GeSi3 (P3m1), -1.5% uniaxial strain along [0001] by DFT (PBEsol) -> cell volume per atom 20.4 Å³ per atom
TlBiS2 (R-3m) by DFT (PBE) -> cell volume per atom 27.9 Å³ per atom [experiment: volume = 26.59 Å³/atom (295 K, diffraction)]
Zr2MoC (P63/mmc) by DFT (PBEsol) -> cell volume per atom 15.9 Å³ per atom
NbCu (I41/amd) by DFT (PBEsol) -> cell volume per atom 14.6 Å³ per atom